We ran PBE0 on spinel CoCr₂O₄ and found that its lattice constant a is 8.328 Å. When it is measured, a = 8.334 Å (cubic spinel, 298 K, powder XRD). We ran revTPSS on perovskite KCoF₃ and found that its volume is 13.6 Å3/atom. In the lab, it shows a volume of 13.49 Å³/atom (diffraction).